Calculated properties

crystal & symmetry & case & measured & functional & result \\
\hline
chalcopyrite GaP0.5As0.5 & I-42d & - & - & PET-OMAD-S (machine-learned potential) & Hill shear modulus 41.32 GPa; VRH-averaged elastic modulus E 103.8 GPa; second-order elastic constant C11 107.4 GPa; second-order elastic constant C12 52.42 GPa; second-order elastic constant C13 52.74 GPa; second-order elastic constant C33 107.8 GPa \\
Ga2Y & P6/mmm & under 2 GPa pressure & Ga2Y (P6/mmm) at ambient pressure: volume = 21.05 Å³/atom (diffraction) & r2SCAN+SOC & volume 20.3 Å³/atom \\
AlB2-type ZrB2 & P6/mmm & -2.4% biaxial strain parallel to (11-20) & - & PBEsol & εzz (z normal to the (11-20) plane) 0.820 % \\
LuLaO3 & P-6m2 & - & - & PET-OMat-S (machine-learned potential) & lowest zone-center optical phonon frequency (negative if imaginary) 68.89 cm-1; direction-averaged lattice contribution to the thermal conductivity at 300 K 8.696 W/m-K; κL perpendicular to c at 300 K 7.558 W/m-K; lattice thermal conductivity in the c direction at 300 K 10.97 W/m-K; direction-averaged lattice contribution to the thermal conductivity at 300 K with every element isotopically pure 8.699 W/m-K \\
ScAl2N3 & P3m1 & - & - & MACE-MPA-0 (machine-learned potential) & volume 12.0 Å³/atom \\
Bi2LuO4Cl & P4/mmm & - & - & WC & calculated lowest direct band-gap energy E_dir 1.467 eV \\
sinoite (Si2N2O) & - & under 6 GPa pressure & Si2N2O (Cmc21) at ambient pressure: volume = 11.82 Å³/atom (diffraction) & LDA & volume 11.1 Å³/atom \\
rock-salt CaO & Fm-3m & - & a = 4.8 Å (cF8), density = 3.32 g/cm³ (lime, cubic) & PBEsol & lattice parameter a 4.768 Å; density 3.436 g/cm3; mean nearest-neighbor separation 2.384 Å; shortest bond length from O to its first coordination sphere 2.384 Å; distance from O to its farthest first-shell neighbor 2.384 Å \\
Ti & P6/mmm & - & Ti (P63/mmc): plasma energy = 2.52 eV (Drude fit by eye to infrared optical constants) & PBEsol & density of states N(E) averaged over approximately EF ± 0.2 eV 0.962 states/eV per atom; ⟨vF⟩ 2.347 10⁵ m/s; Drude ħω_p (rms average over x, y and z) 3.252 eV; intraband plasma energy for polarisation parallel to the basal plane 3.272 eV; intraband plasma frequency ωp (E ∥ c) 3.212 eV; orientation-averaged ρλ product 13.82 10⁻¹⁶ Ω m² \\
4H-Ag & P63/mmc & - & volume = 18.04 Å³/atom (diffraction) & PET-OMat-S (machine-learned potential) & volume 17.8 Å³/atom \\
zinc-blende AlP & - & (001) biaxial strain, ε∥ = +1%, ε⊥ = 0 & unstrained AlP (zincblende, F-43m): smallest direct gap = 3.63 eV (4 K, optical) & PBE+D3 & calculated lowest direct band-gap energy E_dir 3.007 eV \\
TiWC2 & P-6m2 & constrained to the WMoC2 lattice & - & WC & density of states N(E) averaged over approximately EF ± 0.2 eV 0.684 states/eV per atom; ⟨vF⟩ 2.751 10⁵ m/s \\
C & R-3m & -4.5% biaxial strain parallel to (0001) & unstrained C (Fd-3m): volume = 5.67 Å³/atom (diffraction) & LDA & volume 8.0 Å³/atom \\
Li2NaAs & Fm-3m & - & - & r2SCAN & bulk modulus B 37 GPa \\
InBN2 & P-4m2 & - & - & GW (G₀W₀@PBE) & calculated Eg 1.54 eV \\
ordered Mg0.5Zn0.5O & P3m1 & +3% [0001] uniaxial strain & - & r2SCAN & strain energy 4.349 meV/atom; σ (uniaxial, tension positive) 4.101 GPa \\